Computed values

formula; symmetry; system; theory; remark; cell volume per atom [Å^3/atom]; expt.
Sr2CaSbBr2Cl; P4/mmm; -; HSE; -; 35.6; -
orthorhombic ZnCd₂Te₃; Cmc2₁; -; AM05; -; 32.4; -
cubic La₆Al₂NO; Fm-3m; -; PET-OMAD-S (machine-learned potential); -; 25.5; -
tetragonal ZnPbP₂; I-42d; (001) plane strained biaxially by +3%; HISS; -; 24.2; -
rhombohedral Zn₆PbS₆Se; R3m; -; Hartree-Fock; -; 24.2; -
tetragonal Cs₄RbAgO₂Te; P4/mmm; -; GGA-PBEsol; -; 36.7; -
tetragonal Au₂ZnGeSe₄; I-4; -; GGA-PBEsol; -; 24.0; -
monoclinic Cu₂NiPbO₄; P2/m; -; HSE; not the ground state; 13.0; -
CaMgGa2; Fm-3m; -; MS0; -; 21.1; -
cubic NbPtIn; F-43m; -; SCAN; -; 19.7; -
rhombohedral ordered Cd₀.₈Zn₀.₂Se₀.₄Te₀.₆; R3m; -; HSE; -; 31.5; -
Rh2CuSn; P4/mmm; -; r²SCAN+SOC; -; 14.7; Rh2CuSn (Fm-3m): volume 14.51 Å³/atom (diffraction)
hexagonal Ti₆SiSn₂; P-62m; -; HSE; -; 17.7; -
hexagonal NaBaP; P-62m; -; PET-OMAD-S (machine-learned potential); -; 27.7; volume 28.37 Å³/atom (diffraction)
rhombohedral BeCd₄Se₅; R3m; -; GGA-PBEsol; -; 25.8; -
hexagonal Mg₂CoSn; P6₃/mmc; uniaxially strained by +2% along [11-20]; r²SCAN; -; 18.2; -
triclinic CsSeO₄; P-1; -; r²SCAN; -; 19.8; -
rhombohedral Ca₂Rh₃Ni; R-3m; uniaxially strained by +1% along [1-100]; r²SCAN+rVV10; -; 16.8; -
orthorhombic Ba₂Sr₂AsBiO; Imm2; -; vdW-DF3-opt2; -; 32.3; -
TiAl2; Cmmm; -2% biaxial strain in the (100) plane; AM05; -; 15.1; unstrained TiAl2 (Cmmm): volume 16.09 Å³/atom (diffraction)
hexagonal ordered ScTe₀.₅S₀.₅; P6₃/mmc; (0001) plane strained biaxially by -2.4%; MACE-MPA-0 (machine-learned potential); -; 20.6; -
GeSi5C2; Amm2; at 4.5 GPa; vdW-DF3-opt2; -; 14.7; -
Zr6CO2; P-31m; -; GGA-PBEsol; -; 15.8; -
hexagonal Cu₅Ag; P-6m2; -; HISS; -; 13.1; -
cubic Ba₃RaF₈; Pm-3m; -; r²SCAN-L; -; 20.1; -
TeSe3O8; Ama2; -3% uniaxial strain along [010]; rVV10; -; 15.3; -
cubic TiCr₂; Fd-3m; (001) plane strained biaxially by +3%; LDA; -; 12.9; unstrained TiCr2 (P63/mmc): volume 14.05 Å³/atom (diffraction)
tetragonal BaCuSn₂Ge; I4mm; -; r²SCAN; -; 24.8; -
Pb2CdSn2S5; R-3m; -0.75% biaxial strain in the (0001) plane; PET-MAD-S 1.6 (machine-learned potential); -; 24.4; -
monoclinic ordered Na₁.₅Li₀.₅SrO₂; Cm; -; r²SCAN; -; 14.5; -
cubic ScAgGa₂; Fm-3m; -; r²SCAN; -; 17.6; -
rhombohedral GeSb₂S₄; R-3m; -; LDA; -; 21.6; -